First-principles data

In2ClI (Amm2)
functional: rev-vdW-DF2
formation energy: -0.81 eV/atom

CdCaLi4Ge2 (R-3m), biaxial ε_∥ = +1%, (0001) plane
functional: DFT (PBE)
lattice constant a: 4.678 Å
lattice constant c: 23.17 Å
density: 3.693 g/cm³
mean distance to the nearest neighbour: 2.755 Å
shortest distance from Li to its first shell of neighbours: 2.638 Å
longest distance from Li to its first shell of neighbours: 3.270 Å

TiSi3C3Sn (P3m1)
functional: DFT (PBEsol)
remark: doubtful: it includes the strain energy of another functional's geometry
formation energy: 0.05 eV/atom

YScFe4 (F-43m)
functional: DFT (PBE)
net magnetic moment: 0.97 μB/atom

VP2O7 (P2_1)
functional: HSE06 hybrid DFT
largest spin moment on one atom: 0.813 μB

SnGe7 (Pmm2)
functional: PET-OMat-S (machine-learned potential)
volume: 25.4 Å³/atom

Sn2CuAu (Imm2)
functional: PET-OMat-S (machine-learned potential)
volume: 21.7 Å³/atom

MoWSeSTe2 (P3m1), under uniaxial strain of +1.6% in the [11-20] direction
functional: DFT (PBEsol)
calculated band gap: 0.45 eV

ordered In0.25Al0.75As (P-43m), +2.25% strain along [001], no Poisson relaxation
functional: B3LYP
calculated smallest direct gap: 2.197 eV

BiSbSe2Te (R3m)
functional: HSE03
calculated band gap: 0.59 eV
experiment: BiSbSe2Te (tetradymite solid solution, R-3m): band gap 0.3 eV (77 K, scanning tunneling spectroscopy)

Ni4AgCuSn2 (P4/mmm), -1% biaxial strain in the (100) plane
functional: SevenNet-l3i5 (machine-learned potential)
energy relative to the unstrained cell: 1.543 meV/atom
mean in-plane stress, positive in tension: -1.791 GPa

InScYN3 (P3m1)
functional: WC
calculated smallest direct gap: 1.987 eV

Y3InN4 (R-3m)
functional: r2SCAN meta-GGA
calculated smallest direct gap: 1.881 eV

cubic barium metatitanate, [110]–[001] shear strain: +2.25%
functional: PBE0
calculated smallest direct gap: 3.897 eV
experiment: unstrained BaTiO3 (Pm-3m): band gap 3.41 eV (thermal gap from high-temperature equilibrium conductivity (above 600 C), conductivity minimum vs PO2)

Ni3IrSi4 (Pm)
functional: SevenNet-l3i5 (machine-learned potential)
formation energy: -0.56 eV/atom

ordered Sc0.5Al0.5N (P3m1), -3.6% strain along [11-20], no Poisson relaxation
functional: PET-OMAD-S (machine-learned potential)
energy relative to the unstrained cell: 13.73 meV/atom
uniaxial stress, positive in tension: -10.32 GPa

PtRuCd6C2 (P4/mmm)
functional: r2SCAN meta-GGA
net magnetic moment: 0.17 μB/atom

MgAl2HfO6 (P4/mmm)
functional: r2SCAN+rVV10
formation energy: -2.97 eV/atom

WZrO5 (Pm)
functional: DFT (PBEsol)
remark: doubtful
mean electron effective mass: 0.64 m_e

Ru6Ge2Si (P-6), biaxial ε_∥ = -1%, (0001) plane
functional: DFT (PBEsol)
volume: 13.7 Å³/atom

Pt2NiAg2Cu7 (Pmm2), +1% biaxial strain in the (001) plane
functional: EAM (force field)
volume: 13.0 Å³/atom

Co2Rh (P-3m1)
functional: r2SCAN meta-GGA
density of states within about 0.2 eV of the Fermi level: 0.969 states/eV per atom
spin polarisation near the Fermi level: -22.27 %
largest spin moment on one atom: 2.013 μB

BaB2ZrO6 (R-3), biaxial ε_∥ = +2%, (0001) plane
functional: optB88-vdW
remark: doubtful
hole mass (harmonic mean over directions): 2.250 m_e

hexagonal moly disilicide
functional: DFT (PBEsol)
remark: without LO-TO splitting
highest zone-center phonon frequency: 424 cm-1
experiment: MoSi2 (I4/mmm): highest zone-centre phonon 440 cm⁻¹ (Raman scattering)